First-principles data

Calculations on orthorhombic-I O₂Zr (No. 61) (+1.6% (001) biaxial strain, out-of-plane dimension fixed) with r2SCANh yield a calculated electronic band gap of 4.97 eV. In experiments on unstrained O2Zr (phase not stated), the band gap is 5.8 eV (indirect).
Calculations on Co3CuAg4 (P3m1) with rVV10 yield a net magnetization of 0.62 μ_B/atom.
With rev-vdW-DF2, we obtain for C₅N₄ (No. 161) a mean atomic volume of 14.0 Å3/atom.
Calculations on GeIr₂LaSi (No. 107) with GGA-PBEsol yield a C33 of 216.8 GPa, a C44 of 104.6 GPa, a VRH Poisson's ratio of 0.238, a speed of sound (longitudinal, polycrystalline) of 4.959 km/s, a transverse sound velocity v_t of the polycrystalline aggregate of 2.909 km/s and a Θ_D (elastic) of 368.1 K.
Calculations on CuO₃Sr₂ (No. 71) (+3% (100) biaxial strain, out-of-plane dimension fixed) with BEEF-vdW yield a DOS within ~0.2 eV of E_F of 0.139 states/eV per atom, an E_strain of 19.47 meV per atom and an average of the two in-plane principal stresses (tension taken as positive) of 6.551 GPa.
Calculations on CuAs2O6 (P-1) (-1.6% uniaxial strain along [010]) with rev-vdW-DF2 yield a mean atomic volume of 13.8 Å3/atom.
With r2SCAN+D3(BJ), we obtain for C₄H₅F₂NO₂ (No. 14) (under 3 GPa pressure) an a of 8.868 angstrom, a unit-cell edge length b of 4.912 angstrom, a c of 10.10 angstrom, a mass per unit volume of 2.078 g cm⁻³, an average nearest-neighbor distance of 1.176 angstrom and a shortest C–neighbor distance in the first coordination shell of 1.082 angstrom. In the lab, C4H5F2NO2 (P21/c) shows a = 9.27, b = 5.338, c = 10.816 Å (single crystal, 293 K, single-crystal X-ray diffraction, on the paper's own axes).
With SevenNet-0 (machine-learned potential), we obtain for CoMn₇ (No. 166) a mean atomic volume of 11.0 Å3/atom.
Calculations on Cl₃Np (No. 176) (under uniaxial strain of +1.5% in the [0001] direction) with r²SCAN yield a mean atomic volume of 25.7 Å3/atom. When unstrained Cl3Np (P63/m) is measured, the volume is 25.36 Å³/atom (diffraction).
With PET-OMat-S (machine-learned potential), we obtain for Hg₅Mg₂Se₂Te₅ (No. 160) a G_H of 14.24 GPa, a modulus of elasticity (Hill average) of 37.61 GPa, a C11 of 58.78 GPa, a C12 of 24.81 GPa, a C13 of 22.31 GPa and a C33 of 57.97 GPa.
With rVV10, we obtain for C₁₀H₁₀Cl₆IN₂P (No. 12) (remark: without LO-TO splitting) a highest optical phonon frequency at Γ of 3137 cm^-1.
Calculations on C₆H₁₂N₃OP (No. 160) with HSE12s yield a calculated electronic band gap of 5.61 eV.
With GGA-PBEsol, we obtain for RhSn₂ (No. 64) (biaxial ε_∥ = -1%, (010) plane) a mean atomic volume of 20.0 Å3/atom. In experiments on unstrained RhSn2 (I4/mcm), the volume is 19.37 Å³/atom (diffraction).
With r²SCAN, we obtain for Au2CuSn (Fm-3m) an a of 6.572 angstrom, a mass per unit volume of 13.48 g cm⁻³, an average nearest-neighbor distance of 2.846 angstrom, a shortest Cu–neighbor distance in the first coordination shell of 2.846 angstrom and a first-shell Cu bond distance (max.) of 2.846 angstrom.
With WC, we obtain for IrLa₃Ni₂Pb₃ (No. 189) a DOS within ~0.2 eV of E_F of 0.514 states/eV per atom.
Calculations on AgCNO (No. 6) with r²SCAN (remark: doubtful: it includes the strain energy of another functional's geometry) yield a ΔE vs. Cmcm order of 54.29 meV per atom.
With GGA-PBEsol, we obtain for ClCoHO (No. 186) (↑↓↑↓ spin order) a largest on-site spin moment of 2.547 Bohr magnetons and a ΔE with respect to the parallel-spin start of -7.554 meV per Co atom.
With GGA-PBEsol, we obtain for Pb2SnHg2Te5 (R3m) a DOS within ~0.2 eV of E_F of 0.230 states/eV per atom.
Calculations on In₃LiSb₂Te₂ (No. 115) with HSE06 yield a calculated electronic band gap of 0.96 eV.
Calculations on La2CoPtC (P4/mmm) with r²SCAN yield a C33 of 309.1 GPa, a C44 of 15.04 GPa, a VRH Poisson's ratio of 0.347, a speed of sound (longitudinal, polycrystalline) of 4.223 km/s, a transverse sound velocity v_t of the polycrystalline aggregate of 2.046 km/s and a Θ_D (elastic) of 251.3 K.
Calculations on Ag2HgSiSe4 (Pmn21) with r²SCAN yield an electron effective mass of 0.09 m_0.
Calculations on NaAgTa2N4 (P1) with GGA-PBEsol (remark: doubtful: it relaxed to a cell whose proportions differ from the given one's by over 8%) yield an electron effective mass of 0.54 m_0.
With HSE06, we obtain for tetragonal BaO₃Ti (under uniaxial strain of +1.2% in the [110] direction) a calculated lowest direct bandgap of 3.418 eV. Experiment gives unstrained BaO3Ti (tetragonal, P4mm) a smallest direct gap of 3.13 eV (single crystal, 298 K, from k^2 extrapolation, optical absorption edge).
With LDA, we obtain for CrCs₂H₆Li (No. 164) a net magnetization of 0.30 μ_B/atom.